Calculated properties

ScTi3N4 in Cmmm, No. 65 by rSCAN => D(E) averaged from about 0.2 eV below to about 0.2 eV above EF 0.360 states/eV per atom
CdZnSn2O6 in R3, No. 146, -2.4% biaxial (0001) strain at constant perpendicular cell length by DFT (LDA) => hole conductivity effective mass (directional harmonic mean) 2.259 mₑ
Pb4SnS5 in I4/mmm by DFT-PBEsol => E_f -0.5 eV atom⁻¹
GaAl4As5 in R3m, +0.5% biaxial strain in the (11-20) plane by DFT-PBEsol => cell parameter a 4.027 Å, c-axis lattice parameter 49.40 Å, mass per unit volume 3.981 g/cm^3, avg. NN distance rNN 2.461 Å, d_min(As–first shell) 2.460 Å, maximum first-shell As–neighbour separation r_max 2.471 Å
InAlS3 in P63/mmc by SevenNet-0 (machine-learned potential) => second-order elastic constant C44 32.66 GPa, Poisson's ratio (Voigt–Reuss–Hill average) 0.369, speed of sound (longitudinal, polycrystalline) 5.324 km s⁻¹, transverse wave speed cT in a polycrystalline solid 2.425 km s⁻¹, Debye temperature from elastic wave velocities 293.9 K
perovskite KZnF3 in Pm-3m by DFT-r2SCAN => cell volume per atom 13 Å3/atom; vs measured: volume = 13.29 Å³/atom (diffraction)
γ-CuTi-type ZrAg, -1.5% biaxial (100) strain at constant perpendicular cell length by PET-OMAD-S (machine-learned potential) => lowest Γ-point phonon frequency excluding acoustic modes (imaginary reported as negative) 133.8 1/cm
SnSi3 in Pmn21 by DFT-r2SCAN => calculated minimum vertical band gap 0.397 eV
Hf2Ti2AlN3 in P-3m1, No. 164 by DFT-PBEsol => D(E) averaged from about 0.4 eV below to about 0.4 eV above EF 0.290 states/eV per atom
In2SeS in R3m by DFT (LDA) => hole conductivity effective mass (directional harmonic mean) 0.142 mₑ, modulus of rigidity (Hill average) 19.75 GPa, E_Hill 50.49 GPa, second-order elastic constant C11 77.99 GPa, second-order elastic constant C12 27.79 GPa
WMo3Se5Te3 in P3m1, No. 156, under 8 GPa by HSE06@PBE => calculated Eg 0.6 eV
GaAlNAs in Pmm2, No. 25 by SCAN => D(E) averaged from about 0.2 eV below to about 0.2 eV above EF 0.140 states/eV per atom
rutile WO2 in P42/mnm by DFT-r2SCAN => D(E) averaged from about 0.2 eV below to about 0.2 eV above EF 0.270 states/eV per atom
rorisite (CaFCl) in P4/nmm, +3.6% biaxial strain in the (100) plane, other dimensions held by AM05 => electron effective mass m* 0.89 mₑ
SiGeO4 in P1, at 2 GPa by SCAN => electron effective mass m* 0.57 mₑ
TaSi in Cmmm by DFT-PBE => transverse wave speed cT in a polycrystalline solid 2.848 km s⁻¹, Debye temperature from elastic wave velocities 376.2 K
Mg7Mn in Fm-3m, on the lattice of Mg7Ti by DFT-PBEsol => D(E) averaged from about 0.2 eV below to about 0.2 eV above EF 0.690 states/eV per atom, spin polarization near EF -37.79 %, largest single-site spin moment (m_max) 3.651 μB
SiWO5 in Pm, +1.5% biaxial strain in the (001) plane, other dimensions held by GLLB-SC (remark: doubtful) => electron effective mass m* 1.51 mₑ
ZnSiN2 (zinc silicon nitride) in P3m1, No. 156, (0001) biaxial strain, ε = -0.75% by DFT-PBEsol => lowest Γ-point phonon frequency excluding acoustic modes (imaginary reported as negative) 161.5 1/cm
LaAl6 in Pm-3m, No. 221 by DFT (LDA) (remark: doubtful: the cell is unstable against strain in DFT) => second-order elastic constant C11 96.39 GPa, second-order elastic constant C12 13.06 GPa, second-order elastic constant C44 -23.68 GPa
GaTeCl, sheet by DFT-PBEsol => electron affinity χ 4.2 eV
Fe2Co4PbSi in R-3m, No. 166, +1% biaxial (0001) strain at constant perpendicular cell length by RPBE => magnetic moment per atom 1.3 μ_B/atom
Sc2TaBiO8 in I-4, on the lattice of Sc2TaNbO8 by DFT-r2SCAN => hole conductivity effective mass (directional harmonic mean) 1.818 mₑ
RbNaO8Br2 in R3m, No. 160 by DFT (LDA) (remark: doubtful) => hole conductivity effective mass (directional harmonic mean) 2.018 mₑ
CaMgOS in Cm, No. 8 by DFT-PBEsol (remark: doubtful: the cells may differ in a second way, such as a distortion that only some of them made, so their differences needn't come from the stated change) => mass per unit volume 2.531 g/cm^3, avg. NN distance rNN 2.157 Å, cell parameter a 12.16 Å, b lattice parameter 7.519 Å, c-axis lattice parameter 8.806 Å, interaxial angle β in the conventional cell 132.8 °
Hf2ZrTiSi4 in Pm, +1.6% biaxial strain in the (010) plane, other dimensions held by TPSS => D(E) averaged from about 0.2 eV below to about 0.2 eV above EF 0.279 states/eV per atom
Sn2Zn3SSe4 in Cm, No. 8 by DFT-PBEsol => cell volume per atom 21 Å3/atom
Zn2SeTe in P3m1, No. 156 by Stillinger-Weber (force field) => cell volume per atom 26 Å3/atom
2H-ScCuO2, (10-10) biaxial strain, ε = +1.2% by PET-OMat-S+D3(BJ) (machine-learned potential) => cell volume per atom 13 Å3/atom; vs measured: unstrained ScCuO2 (P63/mmc): volume = 12.79 Å³/atom (250 K, diffraction)
WMo3Te8 in Imm2, No. 44, under +1.5% shear between [001] and [010] by rev-vdW-DF2 (remark: doubtful: the k-points may have missed a band edge, or a crossing of bands) => calculated Eg 0.7 eV
MgAl2O4 (magnesium aluminium oxide) in I4/mmm, No. 139 by MACE-MPA-0 (machine-learned potential) => cell volume per atom 10 Å3/atom; vs measured: MgAl2O4 (Fd-3m): volume = 9.45 Å³/atom (diffraction)
tetragonal diplatinum silicide, uniaxial [100] strain of +2.4% by DFT-PBEsol => lowest Γ-point phonon frequency excluding acoustic modes (imaginary reported as negative) 140.3 1/cm